First-principles data

- cation-ordered rock salt trilithium niobate, N(O) defect (next to 3 Li and 3 Nb), 1-in-16 replacement: CAM-B3LYP (remark: doubtful) calculated largest spacing between adjacent energy levels near the Fermi level 5.380 eV
- AlCuTi (P-6m2): EAM (force field) (remark: doubtful: it relaxed to a cell whose proportions differ from the given one's by over 8%) lowest optical-branch frequency at the BZ center (negative for an imaginary mode) -59.59 1/cm
- Mo2N3Nb (P6322): DFT-LDA N(E) within ~0.4 eV of EF 0.450 states/eV per atom
- yttrium selenide fluoride (YSeF) (P-6m2): DFT (PBEsol) shear modulus (VRH average) 50.36 GPa, aggregate Young's modulus Y (VRH) 129.4 GPa, stiffness matrix element C11 188.4 GPa, stiffness matrix element C12 99.65 GPa
- ordered Hg0.2Zn0.8S0.6Te0.4 (Cm): DFT-LDA calculated largest spacing between adjacent energy levels near the Fermi level 0.570 eV, calculated ε(lowest unoccupied) − ε(highest occupied) 0.570 eV
- Mg3Y2 (P4/mmm), (110) face, slab thickness = 5.3 Å: hybrid DFT (HSE06) work function φ 3.50 eV
- Mo4Pd3Pt5 (C2): rMS-RPBEl (remark: doubtful: it includes the strain energy of another functional's geometry) alloy formation enthalpy from the Immm parent compounds MoPt2 and MoPd2 -17.90 meV per atom
- AuLuSi (P-6m2), Ge(Si) defect, 1-in-8 replacement: DFT (PBEsol) N(E) within ~0.4 eV of EF 0.259 states/eV per atom
- AlNi2Pt6 (C2/m): DFT (r2SCAN) N(E) within ~0.2 eV of EF 0.649 states/eV per atom, near-EF spin polarization -30.69 %, largest single-site spin moment (m_max) 0.970 μB
- CrHf2Si2 (P4/mbm), (100) face, slab thickness = 12.8 Å: hybrid DFT (HSE06) total magnetic moment per atom 0.56 μ_B/atom
- ordered Mg0.5Zn0.5Se (Cm), V(Se)^0 defect (site 2 of 8), relative to the pure elements, supercell of 32 atoms: BEEF-vdW (remark: doubtful: it includes the strain energy of another functional's geometry) formation enthalpy 3.35 eV
- titanium trisulphide (TiS3) (Cmcm), sheet, layer count 3: HSE06+D3 calculated bandgap 1.02 eV; vs expt.: bulk TiS3 (P21/m): band gap 0.9 eV (77 K, photocurrent spectroscopy)
- P2S3SbY6 (P-1), Se(S) defect (site 2 of 2), 1-in-9 replacement: HSE12s N(E) within ~0.4 eV of EF 0.276 states/eV per atom
- CoMnSi2 (C2/m): optB88-vdW N(E) within ~0.4 eV of EF 0.367 states/eV per atom
- CdNa2S4Sn (I-4), (100) face, slab thickness = 6.4 Å: sX-LDA calculated minimum vertical band gap 2.705 eV
- Hg2MgTe3 (Cc), (010) face, slab thickness = 6.9 Å: DFT (PBEsol) ionization energy 5.05 eV